PBE+U run on Li2MnOF4 (space group Cmc21) finished: a-axis length = 3.674 Å, cell length b = 9.765 Å, c = 10.08 Å
MS2 run on RuCoNiSi6 (space group Imm2, #44), at 4 GPa finished: theoretical E_g = 0.0 eV
DFT (PBE) run on CuCo (space group P3m1, #156), on the lattice of RhCo finished: total magnetic moment per atom = 0.8 Bohr magnetons per atom
DFT (PBE) run on Al4As3PO16 (space group I-4), -3% uniaxial strain along [001] finished: mean atomic volume = 17 Å³ per atom
DFT (PBE) run on TiNbRu2 (space group Pmma, #51), +1% biaxial strain in the (001) plane finished: average DOS within approximately ±0.2 eV of the Fermi level = 0.701 states/eV per atom, total energy per atom referenced to zero strain = 2.941 meV atom⁻¹, mean biaxial stress (tension positive) = 3.322 GPa
DFT (PBE) run on PdPt2Ni (space group Pmmm, #47) finished: E_f = 0.0 eV per atom
DFT (PBE) run on NdNi3Ga2 (space group P-62m, #189) finished: E_f = -0.5 eV per atom
DFT (PBE) run on NaCl-type InTe finished: mean atomic volume = 31 Å³ per atom [experimental value: volume = 29.22 Å³/atom (diffraction)]
DFT (PBE) run on CaWO4 (space group I41/a), -3% biaxial strain in the (001) plane finished: electron effective mass m* = 3.34 m₀
Tersoff (force field) run on C (space group Fd-3m) finished: Voigt–Reuss–Hill shear modulus = 571.7 GPa, polycrystalline Young's modulus (Hill) = 1202 GPa, C11 = 1088 GPa, C12 = 125.2 GPa, C44 = 641.3 GPa, Poisson's ratio ν_H in the Hill approximation = 0.051 [experimental value: shear modulus = 535 GPa (diamond, isotropic average), Young's modulus = 1000 GPa (diamond, 298 K), C11 = 1080 GPa (diamond), C12 = 125 GPa (cubic, single crystal), C44 = 576 GPa (diamond, 300 K), Poisson's ratio = 0.069 (isotropic average of measured elastic constants)]
DFT (PBEsol) run on CaIrO3 (space group Cmcm, #63), at 12 GPa finished: spin polarization P close to the Fermi level = -7.97 %
MS2 run on ordered Mg0.5Hg0.5Se (space group P-4m2, #115) finished: theoretical E_g = 0.9 eV
DFT (PBE) run on beta-Si3N4 (space group P6_3/m, #176) finished: theoretical smallest valence-to-conduction band gap at the same k-point = 4.521 eV [experimental value: Si3N4 (c (cubic), Fd-3m): band gap = 4.8 eV]
PBE+D3(BJ) run on W3SnS6Se2 (space group Pm, #6) finished: E_f = -0.5 eV per atom
DFT (PBEsol) run on cubic SrRuO3 (space group Pm-3m) finished: average DOS within approximately ±0.2 eV of the Fermi level = 0.567 states/eV per atom, spin polarization P close to the Fermi level = 7.67 %
MACE-MPA-0 (machine-learned potential) run on CuGaO2 (space group Cmc2_1, #36), at 2.5 GPa finished: mean atomic volume = 12 Å³ per atom [experimental value: CuGaO2 (R-3m) at ambient pressure: volume = 11.32 Å³/atom (diffraction)]
DFT (PBE) run on AlGaO3 (space group R3c) finished: mean atomic volume = 10 Å³ per atom
DFT (r2SCAN) run on cubic Mg2Sn, at 1.5 GPa finished: a-axis length = 6.683 Å, ρ_calc = 3.723 g/cm³, mean NN distance = 2.894 Å, shortest center-to-vertex distance in the Mg coordination polyhedron = 2.894 Å, largest Mg–ligand distance in the first coordination shell = 2.894 Å, relative volume variation = -2.963 % [experimental value: Mg2Sn (Fm-3m) at ambient pressure: density = 3.53 g/cm³ (298 K); Mg2Sn (cubic, Fm-3m) at ambient pressure: a = 6.779 Å]
DFT (PBEsol) run on InGaCuO4 (space group R3m) finished: a-axis length = 3.382 Å, c = 24.56 Å, ρ_calc = 6.392 g/cm³, mean NN distance = 1.972 Å, shortest center-to-vertex distance in the In coordination polyhedron = 2.176 Å, largest In–ligand distance in the first coordination shell = 2.244 Å
RPBE run on NiSi (space group Pmmn, #59), -1.2% biaxial strain in the (100) plane finished: average DOS within approximately ±0.2 eV of the Fermi level = 0.274 states/eV per atom, mean carrier speed at the Fermi energy = 5.699 10⁵ m/s
DFT (PBE) run on Ta5VN3 (space group Cm) finished: mean atomic volume = 13 Å³ per atom
rev-vdW-DF2 run on Ta2W2Se5Te3 (space group P3m1, #156), +4.5% biaxial strain in the (0001) plane, other dimensions held (remark: doubtful: the average over energy may be far from the value at the Fermi level itself, and can even change the other way) finished: average DOS within approximately ±0.4 eV of the Fermi level = 0.392 states/eV per atom
DFT (PBE) run on ordered In0.5Al0.5Sb (space group P-4m2, #115), at 8 GPa (remark: without LO-TO splitting) finished: maximum zone-center phonon frequency (no LO-TO splitting) = 344 cm-1
DFT (PBEsol) run on In3P2As (space group Imm2) finished: E_f = -0.2 eV per atom
PET-MAD-S 1.6 (machine-learned potential) run on SnGe3Si12 (space group R3m), -1.5% biaxial strain in the (0001) plane finished: mean atomic volume = 21 Å³ per atom
PBE+D3(BJ) run on VI2 (space group P-3m1, #164) finished: C44 = 8.01 GPa, highest spin moment of any atom = 2.627 μB, Poisson's ratio ν_H in the Hill approximation = 0.255
revPBE run on GaInAl2N4 (space group P4/mmm, #123), at 4 GPa (remark: doubtful) finished: orientationally averaged effective hole mass (harmonic average) = 0.460 m₀
rev-vdW-DF2 run on ZrMo3N4 (space group P-3m1), at 12 GPa finished: theoretical E_g = 0.0 eV
DFT (PBEsol) run on CuZnSi2O6 (space group R3, #146) finished: ρ_calc = 5.207 g/cm³, mean NN distance = 1.818 Å, a-axis length = 4.751 Å, c = 13.76 Å, avg. NN distance at the Cu site (6 neighbors) = 2.113 Å
DFT (PBE) run on In8N5Sb3 (space group Pm, #6) finished: ρ_calc = 5.906 g/cm³, mean NN distance = 2.302 Å, a-axis length = 8.821 Å, cell length b = 3.717 Å, c = 11.65 Å, lattice angle β of the conventional cell = 94.63 °
DFT (PBEsol) run on ordered SnTe1.5Se0.5 (space group R-3m, #166) finished: C44 = 9.66 GPa, Poisson's ratio ν_H in the Hill approximation = 0.354, longitudinal wave speed c_L in a polycrystal = 2.524 km s⁻¹, transverse sound velocity v_t of the polycrystalline aggregate = 1.200 km s⁻¹, elastic-constant Debye temperature T_D = 129.4 K
SevenNet-l3i5 (machine-learned potential) run on MoNbVSi6 (space group P2, #3) finished: mean atomic volume = 14 Å³ per atom